hexagonal Hf₂GeN (P6₃/mmc, no. 194), -2.4% (0001) biaxial strain; DFT (PBEsol); minimum optical phonon frequency ω_min at the Γ point (imaginary modes negative) 60.89 1/cm
monoclinic AlCdAgS₃ (Cm, no. 8); DFT (PBEsol); atomic volume 22.0 Å^3/atom
tetragonal In₂CaSe₄ (I422, no. 97); optB88-vdW; formation energy per atom -0.90 eV/atom
trigonal Al₃Ga₂InSb₆ (P3m1, no. 156), 4 GPa; r²SCAN+D3(BJ)+SOC; atomic volume 27.9 Å^3/atom
tetragonal InZnTiZr (P4mm, no. 99); DFT (PBEsol); density of states within about 0.2 eV of the Fermi energy 0.909 states/eV per atom; mean Fermi speed 2.570 10⁵ m/s; G_VRH 50.86 GPa; polycrystalline Young's modulus (Hill) 132.2 GPa; c11 153.3 GPa; c12 87.00 GPa
tetragonal YC₂, +1% (001) biaxial strain; hybrid DFT (HSE06); theoretical electronic band gap 0.00 eV; vs observed: unstrained YC2 (I4/mmm): band gap = 0 eV (a metal, no gap)
hexagonal ScY₂Si₆ (P6/mmm, no. 191); optB88-vdW (remark: doubtful); density of states within about 0.2 eV of the Fermi energy 0.580 states/eV per atom
trigonal PtCsO₆I (P312, no. 149); DFT (PBEsol); K0 55 GPa
monoclinic Cd₂PbSeS₂ (Cm, no. 8); WC (remark: doubtful: it includes the strain energy of another functional's geometry); ΔH_mix relative to PbCd₂S₃ (Imm2) and PbCd₂Se₃ (Imm2) -0.780 meV atom⁻¹
tetragonal Zr₂HfCN₂ (I4mm, no. 107); DFT (PBEsol); atomic volume 12.0 Å^3/atom
rhombohedral CuNiSrSi (R3m, no. 160); DFT (PBEsol); theoretical electronic band gap 0.00 eV
tetragonal Al₆Ni₃CoTi₂ (I4mm, no. 107); DFT (PBEsol); atomic volume 13.0 Å^3/atom